{"compound": "Nb₃Sb₂", "space_group": "R3̄m", "method": "DFT-PBEsol", "cell volume per atom [A^3/atom]": 21}
{"compound": "Cr₃FeCo₄", "space_group": "I4/mmm", "system": "+1.5% biaxial strain in the (001) plane", "method": "PET-OMat-S (machine-learned potential)", "cell volume per atom [A^3/atom]": 11}
{"compound": "Ba₃BiAs₄", "space_group": "Immm", "method": "rVV10", "lowest Γ-point phonon frequency excluding acoustic modes (imaginary reported as negative) [1/cm]": 42.10}
{"compound": "LaIrPb₂", "space_group": "Cmcm", "method": "PET-OMat-S (machine-learned potential)", "ΔE_f [eV per atom]": -0.3}
{"compound": "Mg₆SeS₂Te₃", "space_group": "P31m", "system": "-0.5% biaxial strain in the (0001) plane", "method": "DFT-r2SCAN", "electron band mass [m_0]": 0.25}
{"compound": "Mo₃VS₇Te", "space_group": "Pm", "method": "DFT (LDA)", "remark": "doubtful: it includes the strain energy of another functional's geometry", "ΔE_f [eV per atom]": -1.0}
{"compound": "Ta₃ReS₈", "space_group": "P6̄m2", "method": "r2SCAN+D3(BJ)", "length of lattice vector a [angstrom]": 3.305, "unit-cell parameter c [angstrom]": 24.22, "ρ [g/cm^3]": 7.144, "average nearest-neighbour interatomic distance [angstrom]": 2.444, "shortest Ta–X distance (X in the first shell) [angstrom]": 2.456, "maximum first-shell Ta–neighbour separation r_max [angstrom]": 2.467}
{"compound": "Mo₃Te₄", "space_group": "R3̄", "method": "PET-MAD-S 1.6 (machine-learned potential)", "cell volume per atom [A^3/atom]": 26, "experimental value": "volume 24.94 Å³/atom (293 K, diffraction)"}
{"compound": "Ag₂ZnGa₂S₅", "space_group": "Cm", "system": "-1.5% biaxial strain in the (001) plane, other dimensions held", "method": "DFT-HSE06", "calculated VBM–CBM gap [eV]": 1.8}
{"compound": "Li3CrO8", "space_group": "I-42m", "method": "DFT-r2SCAN", "remark": "doubtful", "hole effective mass (harmonic mean over directions) [m_0]": 2.765}
{"compound": "MnCuS₂", "space_group": "R3̄m", "method": "PET-OMat-S (machine-learned potential)", "elastic stiffness coefficient c44 [GPa]": 9.20, "Poisson's ratio from the Hill-averaged bulk and shear moduli": 0.355}
{"compound": "zinc hexafluorozirconate", "space_group": "P3̄1c", "method": "DFT-HSE06", "calculated VBM–CBM gap [eV]": 8.3}